DFT results

B5P2AsSb2 in Imm2 by PBEsol -> hole conductivity effective mass (directional harmonic mean) 0.239 m_0, shear modulus (VRH average) 114.0 GPa, modulus of elasticity (Hill average) 266.3 GPa, polycrystalline Poisson's ratio ν (Hill average) 0.168, Vickers hardness HV from an empirical formula 17.22 GPa
Mo4Rh8Co3Ir in Cm by MACE-MPA-0 (machine-learned potential) -> lowest optical phonon frequency at Γ (imaginary shown as negative) 100.1 cm⁻¹
Fe₄Si₃Ge₃ in C222, no. 21 by HSE06 -> calculated smallest direct gap 0.756 eV
PtSrSb in P6₃/mmc, no. 194 by SevenNet-0 (machine-learned potential) -> shear modulus (VRH average) 17.85 GPa, modulus of elasticity (Hill average) 49.03 GPa, second-order elastic constant C11 120.2 GPa, second-order elastic constant C12 85.59 GPa, second-order elastic constant C13 36.88 GPa, second-order elastic constant C33 70.48 GPa
KNaLiAu3P2 in R3m by LDA (remark: doubtful) -> R(589 nm) 34.67 %, optical constant k at λ = 589 nm 1.525
AgSbS₂ in P4mm, no. 99 by PBEsol+D3 -> volume 20.6 Å3/atom [expt.: AgSbS2 (C2/c): volume 23.17 Å³/atom (diffraction)]
Pb₂Sn₂SeTe₃ in C2/m, no. 12 by PET-MAD-S 1.6 (machine-learned potential) -> formation enthalpy -0.43 eV/atom
Ga₁₀Cu₃FeBa₂ in Cm, no. 8, under 2.5 GPa by r2SCAN+rVV10+SOC -> near-Fermi-level density of states (DOS, window half-width ≈ 0.4 eV) 0.352 states/eV per atom
Ti3Ga in I4/mmm by LDA -> near-Fermi-level density of states (DOS, window half-width ≈ 0.2 eV) 0.955 states/eV per atom, average band velocity magnitude at EF 2.551 10⁵ m/s
Ni₂CoRuSi₈ in R3̄m, no. 166, under uniaxial strain of -2% in the [11̄00] direction by MACE-MPA-0 (machine-learned potential) -> volume 13.7 Å3/atom
TiNb₇ in I4/mmm, no. 139 by HSEsol -> Debye temperature derived from elastic moduli 219.0 K
Mg3LuTi2N3O3 in C2/m by SevenNet-0 (machine-learned potential) -> shear modulus (VRH average) 96.32 GPa, modulus of elasticity (Hill average) 249.0 GPa, polycrystalline Poisson's ratio ν (Hill average) 0.292, polycrystalline longitudinal sound velocity 7.576 km s⁻¹, transverse acoustic velocity vT in polycrystalline form 4.103 km s⁻¹, Debye temperature derived from elastic moduli 622.8 K
C₁₂H₁₀Cl₂ZnN₂O₄ in P1̄, no. 2, using the C₁₂H₁₀Cl₂HgN₂O₄ cell parameters by r2SCAN+D3(BJ) (remark: doubtful) -> effective mass of electrons 5.49 m_0
LaPdAs in P-6m2 by PBEsol -> K0 103 GPa
ScY6GaN8 in P3m1, on the lattice of ScIn6GaN8 by HSE06 -> calculated energy band gap 2.43 eV
CrTi2HfN4 in Cmmm, -1% uniaxial strain along [010] by PBEsol -> near-Fermi-level density of states (DOS, window half-width ≈ 0.2 eV) 0.382 states/eV per atom, electron spin polarization in an energy window around EF -21.42 %, largest atomic spin magnetic moment 1.417 μB, strain energy per atom 1.832 meV atom⁻¹, uniaxial stress σ (positive in tension) -6.139 GPa